Computed values

With LAK, we obtain for Li2TiCrSe4 in P2/m a magnetization M of 0.5 μB per atom. Calculations on CsErS2 in R-3m with LDA yield a magnetization M of 0.7 μB per atom. With LDA, we obtain for ordered MnAl0.5Ga0.5 in P4/mmm a magnetization M of 1.2 μB per atom. With PBEsol, we obtain for Ta3Fe2 in I4/mmm a magnetization M of 0.6 μB per atom. Calculations on Mn2Al4GaGe in P-6m2 (1 + 1 superlattice) with PBEsol+SOC yield a magnetization M of 0.1 μB per atom. With LDA, we obtain for MnCo2Ge in Fm-3m a magnetization M of 1.2 μB per atom. Measurements on it find a saturation moment per atom of 1.232 μB. With r2SCAN, we obtain for CrRuFeGa in F-43m a magnetization M of 0.8 μB per atom. With PBEsol, we obtain for Fe3Co3Ni2 in P2/c (2 + 2 superlattice) a magnetization M of 1.7 μB per atom. With PBEsol, we obtain for FeRuPt in I4mm (remark: not the ground state) a magnetization M of 0.6 μB per atom. Calculations on SrEuCa2Mg2P2As2 in Cm (1 + 1 superlattice) with PBEsol yield a magnetization M of 0.7 μB per atom. Calculations on CoNi in P4/nmm (SL with (m, n) = (2, 2)) with LDA yield a magnetization M of 1.1 μB per atom. In the lab, CoNi (Fm-3m) shows a saturation moment per atom of 1.2 μB (extrapolated to 0 K and infinite field, magnetic induction).